Computed values

Compound & Space group & Case & Functional & Remark & Result & experiment \\
\hline
intermetallic Ti4NiCu3 & P4mm, tetragonal & - & rMS-RPBEl & - & density of electronic states g(E) within roughly 0.2 eV on either side of the Fermi level 0.633 states/eV per atom & - \\
zirconium hafnium niobium nitride ZrHfNbN3 & P3m1, trigonal & -2.25% isotropic strain within the (0001) plane & GGA-PBEsol & - & lowest zone-center optical phonon frequency (negative if imaginary) 126.0 cm^-1 & - \\
GeSiTi & P4/mmm, tetragonal & using the WGeSi cell parameters & GGA-PBEsol & - & (ρλ)_c 10.32 10⁻¹⁶ Ω m² & - \\
ScZrCu2 & P4mm & - & LDA & - & mean atomic volume 16.1 Å^3/atom & - \\
intermetallic HfAu4Al3 & P4/mmm, tetragonal & - & GGA-PBEsol & - & mean atomic volume 16.7 Å^3/atom & - \\
niobium tungsten molybdenum oxide NbWMoO9 & P3m1, trigonal & - & vdW-DF2 & doubtful: it includes the strain energy of another functional's geometry & formation energy per atom -2.34 eV/atom & - \\
Al5C3N & P63mc, hexagonal & -2% isotropic strain within the (0001) plane & LDA & - & theoretical E_g 0.72 eV & unstrained Al5C3N (alloy, P63/mmc): band gap = 2.2 eV \\
ordered Mg0.5Zn0.5Se & R-3m, rhombohedral & -1% isotropic strain within the (0001) plane & PET-MAD-S 1.6 (machine-learned potential) & - & strain-induced change in total energy 1.835 meV per atom; mean in-plane stress σ_∥ (positive = tensile) -1.501 GPa & - \\